PBEsol gives ordered Ga0.5Al1.5O3 in R-3, no. 148 (biaxial ε_∥ = -2%, (0001) plane) a cell volume per atom of 9.2 Å³ per atom.

When Cs2SnCl6 (Fm-3m) is measured, the volume is 30.97 Å³/atom (diffraction). PET-OMat-S (machine-learned potential) gives vacancy-ordered double perovskite cesium hexachlorostannate(IV) a cell volume per atom of 34.6 Å³ per atom.

r²SCAN gives gallium(III) antimonide-I a cell volume per atom of 28.9 Å³ per atom.

CHGNet 0.3.0+D3(BJ) (machine-learned potential) gives Ga4TeSe2S in R3m (+2.4% biaxial strain in the (0001) plane) a cell volume per atom of 24.6 Å³ per atom.

PBE+D3(BJ) predicts that SnSbF in P-6m2, no. 187 has a cell volume per atom of 20.3 Å³ per atom.

RPBE gives ordered Sn0.5Ge0.25Si0.25 in R3m, no. 160 a cell volume per atom of 30.4 Å³ per atom.

SevenNet-0 (machine-learned potential) gives Nb2Zr3N5 in R-3m, no. 166 a cell volume per atom of 11.8 Å³ per atom.

LDA gives ordered Mg0.75Zn0.25Te in Pm-3m, no. 221 a cell volume per atom of 24.2 Å³ per atom.

Measurements on PbHfO3 (Pbam) find a volume of 13.97 Å³/atom (diffraction). revTPSS predicts that PbHfO3 in P4mm has a cell volume per atom of 14.1 Å³ per atom.

PW91 gives Sc2S2Se in I-4m2, no. 119 (at 3 gigapascals) a cell volume per atom of 23.3 Å³ per atom.

RPBE predicts that WTiZnO6 in Cm, no. 8 has a cell volume per atom of 12.6 Å³ per atom.

revTPSS predicts that ordered Hf0.75Zr0.25O2 in P-42m, no. 111 has a cell volume per atom of 11.1 Å³ per atom.

MACE-MPA-0 (machine-learned potential) predicts that ordered Rb0.5K0.5AsF6 in P-1, no. 2 (biaxial ε_∥ = -1.6%, (001) plane) has a cell volume per atom of 16.2 Å³ per atom.

PBEsol gives NbZrF6 in Fm-3m, no. 225 (biaxial ε_∥ = -3%, (001) plane) a cell volume per atom of 16.5 Å³ per atom.

In the lab, ReNaBa2O6 (Fm-3m) shows a volume of 14.18 Å³/atom (diffraction). r²SCAN gives double perovskite ReNaBa2O6 a cell volume per atom of 14.3 Å³ per atom.

PBEsol predicts that TaLi2AsO6 in R-3, no. 148 has a cell volume per atom of 9.6 Å³ per atom.